DFT results

HgCd4SSe4 (Cm) was studied in DFT (r2SCAN), where its theoretical band gap equals 0.51 eV.

Within DFT-LDA, Al4AsP3O16 (I-4) is found to have a theoretical band gap of 4.94 eV.

Within HSE03, an isolated sheet of WNbTe4 is found to have a theoretical band gap of 0.00 eV.

Within hybrid DFT (HSE06), an isolated sheet of CuAuO4F2 (C2) (2 ML) is found to have a theoretical band gap of 2.05 eV.

Within HSEsol, the (1 0 0) Al2PAs surface (Pmn21) (slab thickness = 9.9 Å) is found to have a theoretical band gap of 1.47 eV.

Within hybrid DFT (HSE06), the (0 0 1) B20 RuGe surface (P213) (slab thickness = 7.3 Å) is found to have a theoretical band gap of 0.00 eV. Measurements on bulk RuGe (B20 cubic, P213) find a band gap of 0.15 eV (ceramic, electrical resistivity).

An isolated sheet of SnPb2O3 (P21/m) (2 ML) was studied in HSE06@PBE, where its theoretical band gap equals 2.02 eV.

Within WC, the (100) surface of FeB-type HfSi (Pnma) (6.8 Å film) is found to have a theoretical band gap of 0.00 eV.

Ba2TiSnO6 (P4mm) was studied in PBE0, where its theoretical band gap equals 4.44 eV.

AlBN2 (R3m) was studied in PBE+D3, where its theoretical band gap equals 3.15 eV.

Within DFT (PBE), D019 Ti3In (P63/mmc) is found to have a theoretical band gap of 0.00 eV.

Within vdW-DF-C09, the (1 0 0) Ti2GeSi3 surface (C2) (slab thickness = 6.4 Å) is found to have a theoretical band gap of 0.00 eV.